First-principles data

We ran r2SCAN+rVV10 on Co16Ga15Ni [Fm-3m, no. 225] and found that its density of electronic states g(E) within roughly 0.4 eV on either side of the Fermi level is 0.583 states/eV per atom.

We ran HISS on a thin film exposing the (100) face of CuNb2O6 (ca. 11 Å thick, in the ordered crystal's own setting, outermost O sites occupied by S) and found that its max. atomic spin moment ms is 0.795 Bohr magnetons.

We ran SevenNet-l3i5 (machine-learned potential) on BaPd2Ga [Pmmn, no. 59] and found that its softest optical mode frequency at q = 0 (negative if unstable) is 41.78 cm-1.

We ran MS1 on a (1 0 0)-oriented Fe5Pt5Pd2 surface [C2/m, no. 12] (6.0 Å thick) and found that its magnetic moment is 1.22 μB/atom.

We ran HISS on a (1 0 0)-oriented Hf4Ru3Ir surface [I4/mmm, no. 139] (4.6 Å thick) and found that its theoretical bandgap energy is 0.00 eV.

We ran rev-vdW-DF2 on LiAuH2 [R-3m, no. 166] and found that its hole eff. mass (directional harmonic avg.) is 0.099 m₀.

When the neutral Sn vacancy (VSn) (6-fold site) in Pd2AuSn4 [R-3m, no. 166] (28-atom simulation cell) is calculated with HISS, the density of electronic states g(E) within roughly 0.4 eV on either side of the Fermi level is 0.303 states/eV per atom.

We ran r2SCAN+D3(BJ)-ATM on BaAg2AlSe4 [I222] and found that its density of electronic states g(E) within roughly 0.4 eV on either side of the Fermi level is 0.306 states/eV per atom.

When HfSi6C7 [Imm2, no. 44] is calculated with DFT (PBEsol), the volume is 11.0 Å³/atom.

We ran HSE06 hybrid DFT on Sc4Te3Se3 [C2] and found that its volume is 27.3 Å³/atom.

When ZrNb2VN4 [Pmm2] is calculated with TPSS, the density of electronic states g(E) within roughly 0.4 eV on either side of the Fermi level is 0.404 states/eV per atom.

When Fe8S4Te3Se [I4mm] is calculated with PET-OMat-S (machine-learned potential) (remark: doubtful: it includes the strain energy of another functional's geometry), the Fe2SSe–Fe2STe mixing energy (P4mm endmembers as reference) is -0.902 meV/atom.

We ran GAM on a (1 1 0)-oriented Fe3Co2Ni3 surface [P4mm, no. 99] (8.6 Å thick) and found that its density of electronic states g(E) within roughly 0.2 eV on either side of the Fermi level is 1.062 states/eV per atom, its DOS spin polarization near EF is -71.76 % and its max. atomic spin moment ms is 3.112 Bohr magnetons.

When the neutral Zn vacancy (VZn) in Y4ZnN3 [P63/mmc, no. 194] (supercell size: 48 atoms, reference: pure elements) is calculated with r2SCAN meta-GGA, the formation enthalpy is 0.89 eV.

When a thin film exposing the (001) face of YScSb2 (~8 Å thick ({110} of the parent cubic lattice), outermost Sb replaced by As) is calculated with HSE06 hybrid DFT, the electron affinity (EA) is 3.36 eV.

When ordered Ga0.25Al0.75N [I-42m, no. 121] is calculated with HSE06 hybrid DFT, the theoretical widest DOS gap near the Fermi level EF is 4.608 eV and the theoretical energy of the lowest unoccupied state relative to the highest occupied state is 4.608 eV. When Ga0.25Al0.75N (alloy, P63mc) is measured, the band gap is 5.2 eV (film, doped, 295 K, photoluminescence).

When a (0 0 1)-oriented Hf2Co3Si4 surface [P21/c, no. 14] (4.8 Å thick) is calculated with DFT (PBEsol), the density of electronic states g(E) within roughly 0.2 eV on either side of the Fermi level is 0.774 states/eV per atom.

When a P atom occupying an O lattice site (PO) (3-fold site) in ZnMn2SnO6 [R3, no. 146] (1/24 substitution) is calculated with r2SCAN meta-GGA, the total spin moment ms of the cell is 31 Bohr magnetons and the max. atomic spin moment ms is 4.105 Bohr magnetons.

When ordered Hg0.75Cd0.25Se0.375S0.125Te0.5 [Pm, no. 6] is calculated with r2SCAN meta-GGA, the average nearest-neighbor distance around Se (CN = 4) is 2.710 Å and the average nearest-neighbor distance around S (CN = 4) is 2.625 Å.

When the neutral Al vacancy (VAl) in ordered CuGa0.5Al0.5Te2 [I-42m, no. 121] (supercell size: 32 atoms, reference: pure elements) is calculated with MACE-MPA-0 (machine-learned potential), the formation enthalpy is 1.84 eV.

When a (1 0 0)-oriented HfTaN surface [P4/nmm, no. 129] (8.2 Å thick) is calculated with vdW-DF-cx (remark: doubtful: it includes the strain energy of another functional's geometry), the surface formation energy is 3.00 J/m².

When a Te atom occupying a Cl lattice site (TeCl) in Rb2KRhCl6 [P-3m1, no. 164] (1/18 substitution) is calculated with rev-vdW-DF2, the total spin moment ms of the cell is 1 Bohr magnetons and the max. atomic spin moment ms is 0.387 Bohr magnetons.

We ran HSE06 hybrid DFT on a N atom occupying a Se lattice site (NSe) in rock salt ScSe (1/16 substitution) (remark: doubtful) and found that its energy of substitution is -0.14 eV.

We ran DFT (PBEsol) on a (1 1 0)-oriented Ba3O2 surface [I41md, no. 109] (8.2 Å thick) and found that its density of electronic states g(E) within roughly 0.2 eV on either side of the Fermi level is 0.582 states/eV per atom.

When a Ga atom occupying a Si lattice site (GaSi) (5-fold site) in ordered LaPt2Sn0.5Si1.5 [C222, no. 21] (1/9 substitution) is calculated with MS-PBEl (remark: doubtful: it includes the strain energy of another functional's geometry), the energy of substitution is 0.06 eV.

When ZnSbTe2Cl [C2/m, no. 12] is calculated with PET-MAD-S 1.6 (machine-learned potential), the modulus of rigidity (Hill average) is 9.83 GPa, the E_Hill is 25.94 GPa, the Γ-point frequency of the computational cell's topmost phonon branch is 213.8 cm-1, the Poisson's ratio (Hill) is 0.320, the longitudinal acoustic velocity (polycrystalline average) is 2.617 km s⁻¹ and the polycrystalline shear wave velocity is 1.347 km s⁻¹.

When Zr substituting for Hf (next to 6 N) in Hf2VCN2 [P3m1] (1 in 8) is calculated with HSE06 hybrid DFT (remark: doubtful: the cells may differ in a second way, such as a distortion that only some of them made, so their differences needn't come from the stated change), the density of electronic states g(E) within roughly 0.4 eV on either side of the Fermi level is 0.266 states/eV per atom.

We ran r2SCAN meta-GGA on C substituting for N (site 1 of 2) in Zr4AlN3 [P63/mmc] (1 in 18) and found that its a is 3.243 Å, its length of lattice vector c is 25.04 Å, its average distance from the dopant site to its 6 nearest neighbors is 2.305 Å and its relative change in volume per atom is 0.277 %.

We ran r2SCAN meta-GGA on a (10-10)-oriented Ca2Cu3Ge surface [P63/mmc, no. 194] (13.8 Å thick) and found that its theoretical bandgap energy is 0.00 eV.

We ran DFT (PBEsol) on a (0 1 0)-oriented LaScC surface [Pmmn, no. 59] (18.3 Å thick) and found that its density of electronic states g(E) within roughly 0.2 eV on either side of the Fermi level is 1.040 states/eV per atom.

When a 2D slab of CaMgP2Se6 [R3, no. 146] (number of layers: 1) is calculated with vdW-DF-cx, the hole eff. mass (directional harmonic avg.) is 0.810 m₀.

When a neutral Ir antisite on the Zn site (IrZn) in Mg2Ir5ZnB2 [P4/mbm, no. 127] (supercell size: 40 atoms, reference: pure elements) is calculated with BEEF-vdW (remark: doubtful: it includes the strain energy of another functional's geometry), the formation enthalpy is 1.68 eV.